monoclinic AuScBr4 [C2/m, #12] was studied in PET-MAD-S 1.6+D3(BJ) (machine-learned potential), where its atomic volume equals 28 Å^3/atom. tetragonal Li2PbSn [P4/mmm, #123] (+3% [110] uniaxial strain, lateral dimensions fixed) was studied in vdW-DF-cx (remark: doubtful: the k-mesh, or the interpolation on it, may be too coarse), where its near-Fermi-level density of states (DOS, window half-width ≈ 0.2 eV) equals 0.393 states/eV per atom and its avg. Fermi velocity vF equals 9.986 10⁵ m/s. tetragonal BaCaHf2O6 [P4/mmm, #123] (under 3 GPa pressure) was studied in PBE, where its atomic volume equals 14 Å^3/atom. Within PBEsol, InFeO3 [P63/mmc] is found to have a total magnetic moment per atom of 0.5 μB/atom. trigonal VSnSe4 [P-3m1, #164] (-3.6% isotropic strain within the (0001) plane) was studied in PBE+D3(BJ), where its calculated electronic band gap equals 0.0 eV. rhombohedral Mo2Pt [R32, #155] was studied in r²SCAN+rVV10, where its calculated electronic band gap equals 0.0 eV. cubic Ta3Cu [Pm-3m, #221] was studied in r²SCAN, where its formation energy from the elements equals 0.2 eV atom⁻¹. monoclinic Sr2HfRuO6 [C2/m, #12] (-0.5% isotropic strain within the (100) plane) was studied in MACE-MPA-0 (machine-learned potential), where its E_strain equals 0.653 meV/atom and its avg. in-plane stress (+ = tension) equals -1.593 GPa. Within PBEsol, monoclinic B3N2P [Cm, #8] (remark: doubtful) is found to have a hole conductivity effective mass (directional harmonic mean) of 0.555 m_e. Within PBEsol, B2NP [R3m] is found to have a density of 3.177 g/cm³, an average nearest-neighbor distance ⟨dNN⟩ of 1.683 angstrom, a unit cell dimension a of 2.892 angstrom, a lattice parameter c of 14.42 angstrom and an average first-shell bond length around the B site of 1.750 angstrom. monoclinic TiSiO4 [P2, #3] (+1.2% isotropic strain within the (001) plane) was studied in PBE, where its E_strain equals 0.667 meV/atom and its avg. in-plane stress (+ = tension) equals 0.884 GPa. PdCuSn8 [C222] was studied in PBE, where its density equals 7.523 g/cm³, its average nearest-neighbor distance ⟨dNN⟩ equals 2.807 angstrom, its unit cell dimension a equals 6.489 angstrom, its lattice constant b equals 11.82 angstrom, its lattice parameter c equals 6.446 angstrom and its average Cu-site bond length (8 nearest neighbors) equals 2.806 angstrom. Within PBEsol, tetragonal FeCo4Ni3 [P-4m2, #115] is found to have a near-Fermi-level density of states (DOS, window half-width ≈ 0.2 eV) of 0.861 states/eV per atom, a spin polarization around the Fermi energy of -65.06 % and a maximum local spin moment of 2.671 μ_B. Ga3AlO6 [Cm] was studied in LDA, where its effective mass of electrons equals 0.27 m_e. Within PBE+D2, rhombohedral CrNbCN [R3m, #160] is found to have a total magnetic moment per atom of 0.5 μB/atom. Within PET-OMat-S (machine-learned potential), CuPt-ordered Ga2PAs (+1.6% strain applied along the [0001] axis) is found to have an atomic volume of 23 Å^3/atom. monoclinic Zn3As2O8 [C2/c, #15] (cell parameters taken from Zn3P2O8) was studied in PBEsol, where its effective mass of electrons equals 0.35 m_e. rock-salt ZrN was studied in revPBE, where its atomic volume equals 12 Å^3/atom. In the lab, ZrN (Fm-3m) shows a volume of 11.99 Å³/atom (diffraction). tetragonal Ge3Si [P-4m2, #115] was studied in PBEsol, where its calculated lowest direct band-gap energy E_dir equals 0.564 eV. Within LDA, orthorhombic AlBAsSb [Pmm2, #25] is found to have a calculated electronic band gap of 0.0 eV. Within MACE-MPA-0 (machine-learned potential), orthorhombic HfNbO4 [Cmmm, #65] is found to have a bulk modulus of 210 GPa. Within LDA, trigonal Cu2GaAlO4 [P-3m1, #164] (remark: without LO-TO splitting) is found to have a highest phonon wavenumber at q = 0 (without LO–TO splitting) of 799 cm⁻¹. Within PBEsol, a two-dimensional (2D) nanosheet of YLuCl6 (under an in-plane biaxial strain of +0.75%) (remark: without LO-TO splitting) is found to have a highest phonon wavenumber at q = 0 (without LO–TO splitting) of 291 cm⁻¹. A sheet of NbSe2 (+3% uniaxial strain along a shortest lattice vector) was studied in GFN1-xTB (tight binding), where its calculated electronic band gap equals 0.0 eV.